Task: estimate the PBEsol result for rhombohedral Cd5ZnSSe5 in R3 (+1% biaxial strain in the (0001) plane).
Answer: E_strained − E_unstrained 1.500 meV atom⁻¹ and mean in-plane stress (negative in compression) 0.901 GPa

Task: estimate the HSE06 result for rhombohedral TiSiC2 in R3m.
Answer: calculated Eg 1.75 eV

Q: What does HSE06 give for tetragonal CaRuO4 in I41/a (-0.5% biaxial strain in the (001) plane)?
A: The cell length a is 5.179 Å, the c lattice constant is 11.63 Å, the mass density is 4.369 g cm⁻³, the average nearest-neighbour interatomic distance is 1.873 Å, the shortest O–X distance (X in the first shell) is 1.759 Å and the largest O–ligand distance in the first coordination shell is 1.759 Å.

Q: What does HSE06 give for cubic NaAgSe in F-43m?
A: The formation energy per atom is -0.70 eV per atom.

Q: What does Stillinger-Weber (force field) give for monoclinic ordered ZnS0.25Se0.75 in Cm (-1.5% biaxial strain in the (001) plane, other dimensions held)?
A: The E_strained − E_unstrained is 5.358 meV atom⁻¹ and the mean in-plane stress (negative in compression) is -2.700 GPa.

Task: estimate the HSE06 result for monoclinic GeTiO4 in Cc (-2% biaxial strain in the (100) plane).
Answer: calculated Eg 6.21 eV

Q: What does r2SCAN give for tetragonal YNiGa2Al4 in P4/mmm?
A: The V/N is 17.2 Å³ per atom.

Task: estimate the HSE06+D3(BJ) result for orthorhombic InGaO3 in Cmc21.
Answer: V/N 12.2 Å³ per atom
Experiment gives InGaO3 (P63/mmc) a volume of 11.42 Å³/atom (diffraction).

Q: What does PBEsol give for orthorhombic RuCu3Al2 in Cmmm?
A: The formation energy per atom is -0.22 eV per atom.

Q: What does vdW-DF-cx give for trigonal BaSr2Mg6N6 in P-31m (remark: doubtful: it includes the strain energy of another functional's geometry)?
A: The energy of mixing ΔE_mix (reference states: SrMg2N2 and BaMg2N2, both in space group P-3m1) is 11.02 meV atom⁻¹.

Task: estimate the MACE-MPA-0 (machine-learned potential) result for tetragonal Zr3V3C5N in P4/mmm.
Answer: frequency of the lowest Γ-point optical mode (negative values denote imaginary frequencies) -63.23 cm^-1

Q: What does GFN1-xTB (tight binding) give for tetragonal In5N4Sb in I-4?
A: The frequency of the lowest Γ-point optical mode (negative values denote imaginary frequencies) is 40.17 cm^-1.

Task: estimate the rev-vdW-DF2 result for cubic LiScCuAl in F-43m (on the lattice of LiScAuAl) (remark: without LO-TO splitting).
Answer: highest phonon wavenumber at q = 0 (without LO–TO splitting) 375 cm^-1

Task: estimate the HSE06 result for orthorhombic ZnSiO3 in Amm2.
Answer: frequency of the lowest Γ-point optical mode (negative values denote imaginary frequencies) 88.63 cm^-1

Task: estimate the PBEsol+D3(BJ) result for MgCdS2 in P-4m2 (-2.4% biaxial strain in the (001) plane).
Answer: calculated Eg^dir 2.212 eV

Q: What does HSE06 give for trigonal ordered GeS0.5SeTe0.5 in P3m1 (on the lattice of Zr2SSe2Te)?
A: The average DOS within approximately ±0.2 eV of the Fermi level is 0.249 states/eV per atom.